Computed values

HSE06, on the structure from r2SCAN+rVV10, of the electrons alone, at long wavelengths predicts that ordered SnSe0.25S0.75 (space group P-1) has a birefringence in HSE06 of 0.245 and a refractive index in HSE06 of 3.550.

r²SCAN gives BaIrGa3 (space group Imma) a density of 8.06 g/cm³, an energy above competing phases of -1 meV/atom, a cohesive energy of 4.13 eV/atom and a states at Fermi level of 0.27 per eV per atom.

When TiO2 (Pbca) is measured, the density is 4.11 g/cm³ (brookite). When TiO2 (phase not stated) is measured, the cohesive energy is 1913 kJ/mol, or 6.609 eV per atom (standard enthalpy of atomisation at 298 K). r²SCAN gives brookite TiO2 (space group Pbca) a density of 4.13 g/cm³, an energy above competing phases of -147 meV/atom and a cohesive energy of 6.76 eV/atom.

r²SCAN gives a (310)-oriented Mg2VRh5B2 surface (space group P4/mbm) a surface energy of 2.16 J/m2.

When LaGaBi2 (P6/mmm) is measured, the volume is 29.10 Å³/atom (295 K, diffraction). r²SCAN predicts that LaGaBi2 (space group P6/mmm) has a volume of 29.7 Å³/atom.

r2SCAN with the gap of HSE06, with independent particles gives double perovskite Ba2CoWO6 a film's extinction coefficient k at 193 nm of 0.84 and a film's refractive index n at 193 nm of 2.39.

r2SCAN+rVV10 gives a (101)-oriented Sm2PbTe surface (space group I4_1/amd) a work function of 3.50 eV.

r²SCAN gives ZnInGaTe4 (space group I-4) a lattice thermal conductivity in its best direction at 300 K by the Boltzmann equation in r2SCAN of 4.67 W/(m K).

r²SCAN predicts that ScNi8P2 (space group C2/m) has a resistivity at 300 K of 20.8 μΩ cm.

r²SCAN gives AgAsO2 (space group C2) a formation energy of -0.89 eV/atom.

r²SCAN predicts that Fe2MoAl (space group Fm-3m) (spin polarization neglected) has a shear modulus of 54.4 GPa and a Young's modulus of 152 GPa.

r²SCAN gives InGe3C3N (space group Pm) a density of 6.23 g/cm³, an energy above competing phases of 348 meV/atom and a cohesive energy of 4.89 eV/atom.

perturbation theory (r2SCAN) gives monoclinic SrBiO3 an electronic permittivity, as AMSET was given it of 7.0.

r2SCAN, for the best-conducting or the mean polarisation gives HfOsSi (space group Ima2) (remark: above a zero of ε1 at 0.94 eV that is too damped to count) an energy of the lowest plasmon for the best-conducting or the mean polarisation of 21.66 eV.

r²SCAN gives a (001)-oriented SrCu3Si2 surface (space group C2/m) a surface energy of 0.90 J/m2.

r²SCAN predicts that rhombohedral Lu6MoO12 (space group R-3) has a volume of 12.7 Å³/atom.